alpha-AgF2 (Pbca), +1% biaxial strain in the (001) plane | optB88-vdW (remark: doubtful: the cell may not be fully relaxed) | volume 14.3 Å3/atom; vs experiment: unstrained AgF2 (Pbca): volume 13.80 Å³/atom (diffraction)
L12 hafnium trialuminide | r2SCAN | volume 16.7 Å3/atom
ordered Na0.75Li0.25I (R-3m) | PBE | volume 32.9 Å3/atom
La4CuFeO8 (Cmmm) | PBE+U | volume 14.0 Å3/atom